Simulation summary

monoclinic ordered Ga<sub>0.25</sub>Al<sub>0.75</sub>N (space group Pm), ordered, space group Pm, 42% unlike pairs; GGA-PBE; calculated E<sub>gap</sub>: 3.39 eV [observed: Ga0.25Al0.75N (alloy, wurtzite, P63mc): band gap 5.25 eV (film, 300 K, deep-UV photoluminescence)]
HfSSe, atomically thin sheet, uniaxially strained by -1.6% along a shortest lattice vector; DFT-LDA; ionization energy: 5.73 eV
rhombohedral In<sub>3</sub>Ga<sub>2</sub>P<sub>3</sub>As<sub>2</sub> (space group R3m), pressurized to 4 GPa; SevenNet-0 (machine-learned potential); minimum optical phonon frequency ω<sub>min</sub> at the Γ point (imaginary modes negative): 32.55 cm⁻¹
hexagonal ReB2 (space group P63/mmc), +2% uniaxial strain along [1-100]; PET-OMat-S (machine-learned potential); strain energy E<sub>s</sub>: 7.397 meV per atom; uniaxial tensile stress (negative in compression): 13.03 GPa